DFT results

| formula | space group | case | method | formation energy [eV/atom] | experiment |
|---|---|---|---|---|---|
| orthorhombic ReIr | Pmma | - | DFT-r2SCAN | -0.3 | - |
| Li2MgGeO4 | Pc | - | DFT-r2SCAN | -2.4 | - |
| orthorhombic LaPd2Al | Pnma | - | DFT-r2SCAN | -0.9 | - |
| triclinic LuZrF7 | P-1 | - | DFT-r2SCAN | -4.2 | - |
| tetragonal TlCuI2 | I4/mcm | - | HSE06+D3 | -0.5 | - |
| orthorhombic HgSO4 | Pmn21 | - | r2SCAN+rVV10 | -1.2 | formation enthalpy = -704 kJ/mol (orthorhombic) |
| hexagonal CaCuSi | P63/mmc | - | DFT-r2SCAN | -0.4 | - |
| α-ThSi2 | - | no spin | r2SCAN+rVV10 | -0.6 | ThSi2 (I41/amd): formation enthalpy = -167 kJ/mol, or -0.576 eV per atom (give or take 0.021, by direct synthesis calorimetry) |
| monoclinic CuAl2Te3Cl | Cm | - | HSE06+D3 | -0.6 | - |
| monoclinic Li2PbO3 | C2/c | - | r2SCAN+rVV10 | -1.6 | - |
| orthorhombic TiW2B4 | Pmma | - | DFT-r2SCAN | -0.7 | - |
| triclinic NbMoO4Cl3 | P1 | - | r2SCAN+D4 | -2.0 | - |
| tetragonal TcCoAl4 | P4/mmm | - | DFT-r2SCAN | -0.4 | - |
| rhombohedral Pt3B2 | R-3c | - | DFT-r2SCAN | -0.2 | - |
| SrPdSb | Pnma | - | r2SCAN+rVV10 | -1.0 | - |
| CaMgSi2O6 | P1 | - | DFT-r2SCAN | -3.1 | CaMgSi2O6 (diopside, C2/c): formation enthalpy = -3206.2 kJ/mol (298 K) |